Simulation summary

formula	symmetry	system	functional	remark	result	experimental value
Fe5Co2Ni3	P2/m	-	SCAN	doubtful: it includes the strain energy of another functional's geometry	heat of formation -0.1 eV/atom	-
Sc3InN4	Pm-3m	-0.8% biaxial strain in the (001) plane	CHGNet 0.3.0+D3(BJ) (machine-learned potential)	-	energy relative to the unstrained structure 1.195 meV/atom; ⟨σ∥⟩ (tension positive) -2.073 GPa	-
WMoP2I2	P-6m2	at 6 GPa	PBE+D3(BJ)	-	volume 18 A^3/atom	-
RuNi₃GeSi₃	Pm, #6	-	BLYP	-	heat of formation -0.3 eV/atom	-
TaMo₅N₆	C2/m, #12	-	PET-MAD-S 1.6 (machine-learned potential)	-	heat of formation -0.6 eV/atom	-
MnPtNi₆	P4/mmm, #123	-	PET-OMat-S (machine-learned potential)	-	volume 12 A^3/atom	-
TiSe₂ (titanium(IV) selenide)	-	2D form, both in-plane lattice constants changed by +3%	DFT-LDA	-	vacuum work function 5.6 eV	-
GaAlPSb	I2₁2₁2₁, #24	-	PBE0@PBE	-	calculated band gap 1.6 eV	-
AlCu	P-6m2, #187	(0001) plane strained biaxially by +2.4%	SevenNet-l3i5 (machine-learned potential)	without LO-TO splitting	highest optical phonon frequency at Γ 300 1/cm	-
B2 cobalt monoaluminide	-	-	GGA-PBEsol	doubtful	bulk modulus B0 194 GPa	bulk modulus 162 GPa
GeSi9	I-4	-	revPBE	-	directionally averaged hole effective mass (harmonic mean) 0.208 m_0	-
rock-salt zirconium monocarbide	-	-	GGA-PBE	-	DOS within ~0.2 eV of EF 0.153 states/eV per atom; mean magnitude of the group velocity on the Fermi surface 5.596 10⁵ m/s; directionally averaged bare plasma frequency 3.162 eV; ρ × λ (directional average) 31.73 10⁻¹⁶ Ω m²	-
Z phase (NbCrN)	-	(001) plane strained biaxially by +2.4%	WC	-	DOS within ~0.2 eV of EF 0.456 states/eV per atom	-
FeNi₃AgAl₃	P4mm, #99	-	GGA-PBE	-	density ρ 6.955 g/cm³; average nearest-neighbor distance ⟨dNN⟩ 2.494 Å; a 2.882 Å; c 12.09 Å; average Ag-site bond length (14 nearest neighbors) 2.836 Å	-
InAlO₃	R3m, #160	-	GGA-PBE	-	a 3.276 Å; c 18.15 Å; density ρ 5.603 g/cm³; average nearest-neighbor distance ⟨dNN⟩ 1.957 Å	-
Li₃PO₄ (trilithium phosphate)	Pnma, #62	(001) plane strained biaxially by -1%	GGA-PBEsol	-	energy relative to the unstrained structure 1.286 meV/atom; ⟨σ∥⟩ (tension positive) -1.675 GPa	-
Ni₂SbBr	P-4m2, #115	-	PET-OMat-S (machine-learned potential)	-	volume 21 A^3/atom	-
In₂AlAsSb₂	Pm, #6	(010) plane strained biaxially by -0.5%	CHGNet 0.3.0 (machine-learned potential)	-	volume 32 A^3/atom	-
HfNb₂N₃	P-3m1, #164	-	GGA-PBEsol	-	heat of formation -1.5 eV/atom	-
Ba₂HfS₄	I4/mmm, #139	(100) plane strained biaxially by +0.75%	DFT-LDA	-	calculated band gap 0.7 eV	-
La₄N₂Te₃	Pnnm, #58	-	PW91	-	directionally averaged hole effective mass (harmonic mean) 0.710 m_0	-
Ta₂O₄S	C2/m, #12	at a pressure of 1.5 GPa	SevenNet-0 (machine-learned potential)	-	volume 21 A^3/atom	-
ScInN₂	C2/m, #12	uniaxial strain ε = +1.2% along [001]	GGA-PBE	-	volume 12 A^3/atom	-
S₃MoO₁₂	R-3, #148	-	GGA-PBE	-	directionally averaged hole effective mass (harmonic mean) 1.512 m_0	-
RuFe₂Pt	P4/mmm, #123	under biaxial strain of +1% in the (001) plane, other dimensions fixed	optB88-vdW	-	DOS within ~0.4 eV of EF 1.059 states/eV per atom; largest local spin magnetic moment μ_spin 2.536 μB	-
FeSi-type manganese silicide	-	-	GGA-PBEsol	-	net magnetic moment μ 0.5 μ_B/atom	saturation moment per atom 0.2 μB (B20, spontaneous moment per Mn; helimagnetic in zero field)
NbBi	I4₁md, #109	-	PET-MAD-S 1.6 (machine-learned potential)	-	volume 23 A^3/atom	-
SnO (stannous oxide)	-	2D form, +4.8% uniaxial strain along the shortest lattice vector, other dimensions fixed	GGA-PBE	-	average nearest-neighbor distance ⟨dNN⟩ 2.256 Å; height difference Δz between the highest and lowest atoms 2.292 Å; minimum distance from O to its nearest neighbors 2.256 Å; longest O–X distance (X = first-shell neighbor) 2.291 Å	-
LaLuTa₂O₈	C2, #5	-	DFT-LDA	-	calculated minimum vertical band gap 3.953 eV	-
NiAs-type magnesium selenide	P6₃/mmc, #194	-	GGA-PBEsol	-	heat of formation -1.3 eV/atom	MgSe (rocksalt, Fm-3m): formation enthalpy -272.3 kJ/mol (298 K)
CoNi2WO6	R3	-	PET-OMat-S (machine-learned potential)	-	volume 11 A^3/atom	-
LaYCr2O6	R3	+2% uniaxial strain along [0001]	HSE03	-	calculated minimum vertical band gap 4.167 eV; largest local spin magnetic moment μ_spin 2.808 μB	-